## Zr5CN4 (C2/m)
PET-OMAD-S (machine-learned potential) results
formation energy: -1.80 eV per atom

## CuGaSSe(11-20) surface (P3m1), 7.7 Å film
r2SCAN+rVV10 results
electron affinity: 4.34 eV

## SiGe (P21), neutral Ge vacancy (site 5 of 8), 32-atom cell, Ge-rich
PET-OMat-S (machine-learned potential) results
formation energy: 2.75 eV

## ordered Sn0.75Si0.25S2 (C2)
PET-OMAD-S (machine-learned potential) results
bulk modulus: 14 GPa

## HfO2 (P42/nmc), (100) surface, 10.8 Å film
HSE06 results
remark: doubtful: the cells may differ in a second way, such as a distortion that only some of them made, so their differences needn't come from the stated change
electron affinity: 1.53 eV
experimental value: HfO2 (phase not stated): electron affinity = 2.7 eV

## ordered Ge0.75Si0.25 (Cm), neutral interstitial Si, 36-atom cell
PBEsol results
largest shift of a host atom: 2.400 Å

## SrS (strontium sulfide), slab model of the (110) surface, about 8 Å thick, with Ca for the outermost Sr
optB88-vdW results
ionization energy: 4.89 eV

## hexagonal lanthanum oxide(0001) surface (P-3m1), 6.2 Å film
PBE+D3(BJ) results
ionization energy: 5.59 eV

## CrSiTe3 (chromium silicon telluride), neutral Cr-on-Si antisite defect in a sheet, 30-atom cell
PBEsol results
remark: doubtful
ionization energy: 4.97 eV

## alpha-titanium tribromide, neutral O at an interstitial site, 32-atom cell, Ti-rich
SevenNet-l3i5 (machine-learned potential) results
remark: doubtful: it includes the strain energy of another functional's geometry
formation energy: -1.70 eV

## Cd4Ca4As3PCl4 (P-6m2)
PBE+D4 results
volume: 28.2 Å³ per atom

## BiVP2Br2 (Pm), 2D form, 2 layers
r²SCAN results
largest spin moment on one atom: 0.840 μB

## PtCuAl4 (R-3m), neutral C at an interstitial site, 24-atom cell, from the pure elements
LDA results
remark: doubtful: it includes the strain energy of another functional's geometry
formation energy: 2.57 eV

## ordered Sn0.125Si0.875 (P3m1), Ga substituting for Si (site 1 of 7), 1 in 28
PBEsol results
lattice constant a: 3.907 Å
lattice constant c: 13.08 Å
mean distance from the doped site to its 4 nearest neighbours: 2.390 Å
change in volume per atom: 0.315 %

## BaSrZrTiO6 (Pm)
AM05 results
formation energy: -3.33 eV per atom

## Cd2SSe (Pmn21)
HSE03 results
calculated widest gap near the Fermi level: 1.724 eV
calculated gap between filled and empty levels: 1.724 eV

## NbWS4 (P-6m2), neutral Nb monovacancy, 24-atom cell
PBE+D3(BJ) results
mean outward shift of the defect site's first shell of neighbours: 0.027 Å
largest shift of a host atom: 0.060 Å

## diamond cubic silicon(0 0 1) surface, 5.5 Å film, hydrogen-capped
HSE06@PBE results
calculated band gap: 2.73 eV
experimental value: bulk Si (diamond cubic, Fd-3m): band gap = 1.1 eV

## MoTaS4 (P-6m2), neutral Mo monovacancy, 24-atom cell, from the pure elements
LDA results
remark: doubtful: it includes the strain energy of another functional's geometry
formation energy: 6.93 eV

## Li2TiO3 (lithium metatitanate) (C2/c), (0 1 0)-oriented surface, 12.8 Å film
MACE-MPA-0 (machine-learned potential) results
surface energy: 1.78 J/m²

## α-GeSe (Pnma), sheet, 4 layers
LDA results
calculated band gap: 0.78 eV
experimental value: GeSe (Pnma): band gap = 1.26 eV (nanostructure, 4 layers, diffuse reflectance)

## orthorhombic magnesium germanium nitride(1 0 0) surface (Pna21), 13.8 Å film
PBEsol results
mean distance to the nearest neighbour: 1.877 Å
distance between the film's outermost nuclei: 12.11 Å
shortest distance between two atoms: 1.757 Å

## ordered Sn0.25Ge0.75(11-20) surface (P3m1), 10.4 Å film, hydrogen-capped
r²SCAN results
electron affinity: 3.52 eV

## In3Ga2AlAs6 (P3m1), neutral interstitial Ga, 36-atom cell
PBEsol results
remark: doubtful
net spin moment of the cell: 0.345 μB
largest spin moment on one atom: 0.022 μB